First-principles data

Pd6NiSn (space group P4/mmm)
functional: DFT-r2SCAN
volume: 15.0 Å³/atom

WCu4 (space group R-3m)
functional: DFT-r2SCAN
volume: 12.7 Å³/atom

orthorhombic Ag1 Al1 S1 Te1 (space group I212121, no. 24)
functional: DFT-PBEsol
volume: 24.9 Å³/atom

rhombohedral C2 F6 S2 Se6 Zn1 (space group R-3, no. 148), P = 2 GPa
functional: r²SCAN+D3(BJ)
volume: 17.7 Å³/atom

triclinic Ag2 Ba1 Se3 Sn1 Te1 (space group P1, no. 1), (001) plane strained biaxially by -1%
functional: DFT (LDA)
volume: 27.0 Å³/atom

Sc4FeZnAlGa (space group R3m)
functional: DFT-PBEsol
volume: 17.3 Å³/atom

tetragonal MnCu4Hg5 intermetallic (space group P4/mmm, no. 123), (001) plane strained biaxially by -2.4%
functional: DFT-r2SCAN
volume: 16.5 Å³/atom

PdGeS (space group Pca21), +1.5% biaxial strain in the (010) plane
functional: DFT-PBEsol
volume: 17.1 Å³/atom

tetragonal Nb3Ir2 intermetallic (space group P4/mmm, no. 123)
functional: SOGGA11
volume: 16.4 Å³/atom

trigonal Al2 Ga6 S3 Se5 (space group P3m1, no. 156), (0001) plane strained biaxially by +1.5%
functional: rev-vdW-DF2
volume: 24.2 Å³/atom

cubic V3Si, +1.5% [111] uniaxial strain
functional: DFT-r2SCAN
volume: 12.9 Å³/atom
experiment: unstrained V3Si (Pm-3n): volume = 13.30 Å³/atom (diffraction)

La2Ir4GaPb3 (space group P-4m2)
functional: DFT-r2SCAN
volume: 22.3 Å³/atom